* PbS3 [P21/m, #11]: r2SCAN theoretical least direct gap 0.65 eV
* ScSbO3 [R3m]: HSE06 theoretical least direct gap 4.69 eV
* Li2ReBr6 [R-3]: HSE06 theoretical least direct gap 2.79 eV
* SbSe2 [C2/m]: HSE06 theoretical least direct gap 1.29 eV
* akimotoite (MgSiO3) [R-3]: HSE06 theoretical least direct gap 8.30 eV, density 3.82 g/cm³, energy above competing phases 108 meV/atom; vs experimental value: density = 3.8 g/cm³ (akimotoite); MgSiO3 (enstatite, Pbca): band gap = 8.8 eV (300 K, normal-incidence specular reflectance)
* lithium orthozirconate (Li4ZrO4) [Cmcm, #63]: HSE06 theoretical least direct gap 6.39 eV
* Ge3As2Te6 [R-3m, #166]: HSE06 theoretical least direct gap 0.51 eV, theoretical band gap with spin-orbit coupling 0.25 eV
* Pb2WO5 [C2/m]: HSE06 theoretical least direct gap 4.29 eV; vs experimental value: Pb2WO5 (C2/c): band gap = 3.4 eV (powder, UV/Vis reflectance edge)
* rocksalt magnesium selenide [Fm-3m, #225]: HSE06 theoretical least direct gap 3.55 eV; vs experimental value: MgSe (zinc blende, F-43m): band gap = 4.05 eV (300 K)
* Ti(CO3)2 [P21/c]: HSE06 theoretical least direct gap 3.59 eV
* BiInSe [Pnma, #62]: HSE06 theoretical least direct gap 1.14 eV, theoretical band gap with spin-orbit coupling 0.47 eV
* AuTa3O8 [P21/c, #14]: HSE06 theoretical least direct gap 2.76 eV, theoretical band gap with spin-orbit coupling 2.54 eV
* AgCd2AlO4 [Pmn21]: HSE06 theoretical least direct gap 1.94 eV
* C6N4S2Cl2 [P21/c, #14]: HSE06 theoretical least direct gap 1.81 eV
* Zn2Ga2O5 [R3m]: r2SCAN theoretical least direct gap 1.69 eV
* Ca7V3N9 [P-1, #2]: r2SCAN theoretical least direct gap 0.81 eV
* Ba2GeSe4 [P21/m]: HSE06 theoretical least direct gap 2.41 eV, theoretical band gap with spin-orbit coupling 2.34 eV
* realgar (As4S4) [P21/c]: HSE06 theoretical least direct gap 2.55 eV, theoretical band gap with spin-orbit coupling 2.53 eV; vs experimental value: band gap = 2.4 eV (single crystal, photoconductivity threshold)
* ZnInAsTe [R3m]: HSE06 theoretical least direct gap 0.91 eV, theoretical band gap with spin-orbit coupling 0.71 eV, density 5.52 g/cm³, energy above competing phases 14 meV/atom
* RbAgHfTe3 [P21/m, #11]: HSE06 theoretical least direct gap 0.77 eV
* Al2HfO5 [Cmcm, #63]: HSE06 theoretical least direct gap 6.82 eV, theoretical band gap with spin-orbit coupling 6.82 eV
* YMoO3 [Pnma, #62]: r2SCANh theoretical least direct gap 2.53 eV, density 6.38 g/cm³
* ordered CdTe0.75Se0.25 [I-42m, #121]: HSE06 theoretical least direct gap 1.43 eV, theoretical band gap with spin-orbit coupling 1.17 eV
* Gd2W4O15 [P-1, #2]: HSE06 theoretical least direct gap 4.63 eV